Simulation summary

HfSe₃ (P2₁/m, #11) by HSE06+D3 => a-axis lattice constant 5.368 Å, unit-cell edge length b 3.710 Å, c-axis length 9.599 Å, volumetric mass density 7.277 g/cm^3, mean nearest-neighbour (NN) spacing 2.520 Å, angle between the a and c axes of the conventional cell 97.31 degrees [measured: a = 5.379 Å (295 K, powder X-ray diffraction, on the paper's own axes)]
W₂MoVTe₈ (P3m1, #156), antimony dopant on a tellurium site (site 3 of 8), substitution level 1/24 by r²SCAN+rVV10 => a-axis lattice constant 3.564 Å, c-axis length 28.25 Å, average bond length at the dopant site (3 nearest neighbors) 2.772 Å, per-atom volume change ΔV/V0 0.427 %
gamma-Na₂MoO₄, niobium dopant on a molybdenum site, substitution level 1/4 by r2SCAN meta-GGA => a-axis lattice constant 6.409 Å, unit-cell edge length b 10.39 Å, c-axis length 12.68 Å, average bond length at the dopant site (4 nearest neighbors) 1.850 Å, per-atom volume change ΔV/V0 1.045 %
Cs₃SbTe₃ (R3m, #160), lead dopant on an antimony site, substitution level 1/4 by r2SCAN meta-GGA => a-axis lattice constant 12.29 Å, c-axis length 7.845 Å, average bond length at the dopant site (3 nearest neighbors) 2.892 Å, per-atom volume change ΔV/V0 0.755 %